Computed values

According to TM, Si_Sb in triclinic ordered GaP0.75Sb0.25 in P1 (1 out of 4) has a calculated widest gap near the Fermi level of 0.465 eV and a calculated gap between filled and empty levels of 0.000 eV.
At the DFT-HSE06 level, a neutral Al vacancy (site 3 of 6) in GaAl6P4As3 in R3m (42-atom cell) shows a calculated widest gap near the Fermi level of 0.892 eV, a calculated gap between filled and empty levels of 0.371 eV, a net spin moment of the cell of 3 μB and a largest spin moment on one atom of 0.405 μB.
According to rSCAN, trigonal ordered SnS0.75Se1.25 in P3m1 has a calculated widest gap near the Fermi level of 1.006 eV and a calculated gap between filled and empty levels of 1.006 eV.
At the r²SCAN+rVV10 level, Se_C (site 1 of 7) in 21R-SiC (3.57% Se doping) shows a calculated widest gap near the Fermi level of 0.277 eV and a calculated gap between filled and empty levels of 0.277 eV. Experiment gives undoped SiC (21R, R3m) a band gap of 2.86 eV (4.2 K, indirect, exciton gap (exciton binding energy not added)).
At the r²SCAN0 level, a substitutional vanadium atom (site 2 of 2) in 4H-Ge (1 out of 32) (remark: doubtful: the moment doesn't fit the electron count, so bands are partly filled on this k-mesh) shows a calculated widest gap near the Fermi level of 0.800 eV, a calculated gap between filled and empty levels of 0.000 eV, a net spin moment of the cell of 2 μB and a largest spin moment on one atom of 2.125 μB.
At the DFT-HSE06 level, a neutral Pb-on-Mg antisite (site 3 of 3) in Mg3Pb4S3Se4 in R3m (42-atom cell) shows a calculated widest gap near the Fermi level of 0.874 eV and a calculated gap between filled and empty levels of 0.874 eV.
At the N12-SX level, hexagonal BaTiO3 in P6_3/mmc shows a calculated widest gap near the Fermi level of 3.332 eV and a calculated gap between filled and empty levels of 3.332 eV. Experimentally, BaTiO3 (tetragonal, P4mm) has a band gap of 3.2 eV.
According to HISS, wurtzite InAs in P6_3mc has a calculated widest gap near the Fermi level of 0.811 eV and a calculated gap between filled and empty levels of 0.811 eV. As measured, InAs (wurtzite, P63mc) has a band gap of 0.48 eV (nanostructure, 10 K, polarized photocurrent spectroscopy).
According to CAM-B3LYP, neutral v_O (site 4 of 4) in triclinic MgMnVP2O8F2 in P-1 (cell size N_atoms = 30) (remark: doubtful) has a calculated widest gap near the Fermi level of 2.961 eV.
According to DFT-HSE06, Ag2In2Se3Te in C2 has a calculated widest gap near the Fermi level of 0.959 eV and a calculated gap between filled and empty levels of 0.959 eV.
According to r²SCAN+rVV10, neutral V_As (next to 2 Cd and 2 Zn) in orthorhombic CsCdZn3As3 in Pmm2 (cell size N_atoms = 32) (remark: doubtful: the moment doesn't fit the electron count, so bands are partly filled on this k-mesh) has a calculated widest gap near the Fermi level of 0.384 eV and a calculated gap between filled and empty levels of 0.000 eV.
According to DD-r²SCANH, orthorhombic ordered CsCl0.75Br0.25 in Cmmm has a calculated widest gap near the Fermi level of 7.857 eV and a calculated gap between filled and empty levels of 7.857 eV.
At the optB88-vdW level, neutral O_i in orthorhombic Ga5AlN6 in Pmm2 (cell size N_atoms = 48) shows a calculated widest gap near the Fermi level of 1.953 eV and a calculated gap between filled and empty levels of 1.953 eV.
According to MVS, neutral Ga_Al in trigonal ordered Ga0.5Al0.5Se0.5S0.5 in P-3m1 (cell size N_atoms = 32) has a calculated widest gap near the Fermi level of 1.810 eV and a calculated gap between filled and empty levels of 1.810 eV.
At the GFN1-xTB (tight binding) level, cubic PtS2 in Fd-3m shows a calculated widest gap near the Fermi level of 1.194 eV and a calculated gap between filled and empty levels of 1.194 eV. Experimentally, PtS2 (P-3m1) has a band gap of 0.95 eV.
At the HSE06+SOC level, neutral V_Sc in monoclinic Na2YScSe4 in P2/m (cell size N_atoms = 32) (remark: doubtful: a hybrid seldom loses a moment, so this one has probably kept a false state from its start) shows a calculated widest gap near the Fermi level of 2.188 eV, a calculated gap between filled and empty levels of 0.000 eV, a net spin moment of the cell of 0.000 μB and a largest spin moment on one atom of 0.000 μB.